Calculated properties

| Compound | Symmetry | Theory | Remark | Result | measured |
|---|---|---|---|---|---|
| CeRh2As2 | P4/nmm, no. 129 | DFT-r2SCAN | - | Ce 5d partial density of states at the Fermi level per eV per Ce atom 0.37; Ce 4f partial density of states at the Fermi level per eV per Ce atom 0.98; Rh 4d partial density of states at the Fermi level per eV per Rh atom 0.49; As 4s partial density of states at the Fermi level per eV per As atom 0.031; As 4p partial density of states at the Fermi level per eV per As atom 0.26 | - |
| MgInSb | Pnma, no. 62 | r2SCAN+rVV10 | - | electron density-of-states effective mass 0.61 m₀; effective density of states in the conduction band at room temperature 1.2e+19 cm^-3; energy difference between the first and second conduction bands 0.00 eV; mh 0.27 m₀; mdh* 1.2 m₀; hole effective density of states (Nv) at room temperature 3.2e+19 cm^-3 | - |
| Li4Cr3Nb2V3O16 | Cm, no. 8 | r2SCAN+U | - | largest sphere-integrated spin magnetisation 2.40 μ_B | - |
| Zr6Zn5Sn | Immm, no. 71 | DFT-r2SCAN | - | mean net atomic charge of Zr from Bader analysis 1.00 e; mean net atomic charge of Zn from Bader analysis -0.95 e; mean net atomic charge of Sn from Bader analysis -1.27 e | - |
| Ca5GaCl5 | C2/m, no. 12 | r2SCAN+rVV10 | - | electron band mass 0.52 m₀ | - |
| Ag7S2ClF2 | Imm2 | DFT-r2SCAN | - | mean net atomic charge of Ag from Bader analysis 0.51 e; mean net atomic charge of S from Bader analysis -0.67 e; mean net atomic charge of Cl from Bader analysis -0.69 e; mean net atomic charge of F from Bader analysis -0.76 e | - |
| Mg2NiRh | P4/mmm | DFT-r2SCAN | - | hyperbolic spectral bandwidth Δ(ħω) 0.00 eV; average interband dielectric loss factor ε″ over the 800–2500 nm band 37 | - |
| Y4InSnN | Cmcm | DFT-r2SCAN | - | ratio of absorption cross-section to particle volume for a small sphere suspended in water at wavelengths of 400 to 700 nm 20 μm²/μm³; ratio of absorption cross-section to particle volume for a small sphere suspended in water at wavelengths of 700 to 1350 nm 4.9 μm²/μm³ | - |
| CaPt2Cu3 | P6/mmm, no. 191 | DFT-r2SCAN | - | CIELAB lightness 78; redness (a*) 2; b* 8; C* 8 | - |
| Ag2Pt2O7 | Fd-3m, no. 227 | DFT-r2SCAN | - | interband ε2 at 3 eV 3.8; interband ε2 at 5 eV 6.8 | - |
| Y3Mg2Ir3Zn | Amm2, no. 38 | DFT-r2SCAN | - | ρ × λ (worst axis) 23.9 ×10⁻¹⁶ Ω m² | - |
| Tl3Bi2InTe6 | C2/m, no. 12 | r2SCAN+rVV10 | - | first-neighbor distance r(In–Te) 3.01 Å; first-neighbor distance r(Bi–Te) 3.14 Å; first-neighbor distance r(Tl–Te) 3.36 Å | - |
| Ti4O7 | P1 | DFT-HSE06 | - | largest unsigned sphere-projected magnetic moment among titanium sites 0.65 μ_B | - |
| NiCuAu4 | C2/m, no. 12 | DFT-r2SCAN | - | average volume of nickel atoms by Bader partitioning 11.7 Å^3; average volume of copper atoms by Bader partitioning 11.6 Å^3; average volume of gold atoms by Bader partitioning 17.6 Å^3 | - |
| KYTeSe | R3m, no. 160 | DFT-HSE06 | - | calculated bandgap 2.1 eV | - |
| Cs2Zn2CrTe4 | C2/m, no. 12 | r2SCAN+rVV10 shifted to the HSE06 gap | - | index of refraction at 589 nm almost perpendicular to the ab-plane 2.48; real part of the refractive index at 589 nm with the electric field 7° off the a axis 2.65; nb(589 nm) 2.66 | - |
| RbBrO3 | R3m | r2SCAN with spin–orbit coupling | - | spin-orbit-induced spin splitting in the valence band 3 meV; k-linear spin-splitting coefficient of the valence band 0.07 eV Å; magnitude of the conduction-band spin splitting 6 meV; conduction band spin splitting parameter αc 0.18 eV Å | - |
| La2FeGa2Ge4 | I4/mmm, no. 139 | DFT-r2SCAN | - | gallium electric field gradient (Vzz) -1.71 ×10²¹ V/m²; ηQ(Ga) 0.21; Ga quadrupolar coupling constant CQ (absolute value) 7.08 MHz; highest NQR transition frequency for Ga 3.57 MHz; germanium electric field gradient (Vzz) -4.16 ×10²¹ V/m²; ηQ(Ge) 0.16 | - |
| Hf3RuIr2 | Cmmm | DFT-r2SCAN | - | ρ × λ (worst axis) 17.5 ×10⁻¹⁶ Ω m²; spin polarization P of the electric current 20 % | - |
| Ca2CuWO6 | P21/c, no. 14 | DFT-r2SCAN | elastically unstable | elastic constant C46 10.3 GPa | - |
| SrPdGa | P-6m2, no. 187 | DFT-r2SCAN | - | average volume of strontium atoms by Bader partitioning 20.1 Å^3; average volume of palladium atoms by Bader partitioning 29.7 Å^3; average volume of gallium atoms by Bader partitioning 24.0 Å^3 | - |
| BaAlSiH | P3m1 | r2SCAN shifted to the HSE06 gap | - | calculated excess of the optical onset over the energy gap 0.44 eV; direct absorption edge (α = 10 μm⁻¹) 1.74 eV; direct absorption coefficient at 589 nm 17 per μm; ideal solar cell efficiency for a 0.5 μm thick absorber with direct absorption only 19.9 % | - |
| AgMn6(P3O10)(P2O7)2 | P21/m, no. 11 | r2SCAN+U | - | volume per atom 12 Å³ per atom | volume = 12.21 Å³/atom (diffraction) |
| LaPd4In6 | P-6m2, no. 187 | DFT-r2SCAN | - | interband ε2 at 3 eV 10; interband ε2 at 5 eV 5.6 | - |
| UGe2 | Cmmm, no. 65 | DFT-r2SCAN | - | G 56.5 GPa; modulus of elasticity 138 GPa; Poisson's ratio 0.22; mass per unit volume 9.99 g/cm3; inverse volume compressibility 78.4 GPa; elastic anisotropy index Aᵁ 0.87 | - |
| Pu2Mo3Si4 | P21/c | DFT-r2SCAN | - | magnetic moment on the plutonium atom 4.62 μ_B | - |
| Rb3Mo2Cl9 | P63/mmc, no. 194 | r2SCAN+U+rVV10 | - | first-order pressure coefficient of the electronic gap -58.7 meV/GPa; calculated V(dE_g/dV) 1.04 eV; calculated change in the smallest direct energy gap per unit volumetric strain 1.05 eV; slope of ln(magnetic moment) vs. ln(volume) 0.11; inverse volume compressibility 17.8 GPa | - |
| HfS2 | P21/m | DFT-r2SCAN | - | B/G 1.98; longitudinal sound velocity vL 4.63 km/s; S-wave velocity VS 2.54 km/s; Debye sound velocity vD 2.84 km/s; Debye temperature 311 K; glass limit of κ_lat 0.73 W m⁻¹ K⁻¹ | - |
| Y3Pd2In4 | P-6 | DFT-r2SCAN | - | Y 4d partial density of states at the Fermi level per eV per Y atom 0.55; Pd 4d partial density of states at the Fermi level per eV per Pd atom 0.10; In 5s partial density of states at the Fermi level per eV per In atom 0.022; In 5p partial density of states at the Fermi level per eV per In atom 0.26 | - |
| Ta3SI7 | P3m1, no. 156 | r2SCAN+rVV10 | - | first-neighbor distance r(Ta–S) 2.41 Å; first-neighbor distance r(Ta–I) 2.73 Å | - |
| NaSr3CoO6 | R-3c, no. 167 | r2SCAN+U | - | mass per unit volume 4.97 g/cm3 | - |
| Hf3Te4 | P63/m, no. 176 | r2SCAN+rVV10 | metallic, and in good metals electrons carry most of the heat | B/G 1.68; longitudinal sound velocity vL 3.41 km/s; S-wave velocity VS 1.96 km/s; Debye sound velocity vD 2.18 km/s; Debye temperature 212 K; glass limit of κ_lat 0.43 W m⁻¹ K⁻¹ | - |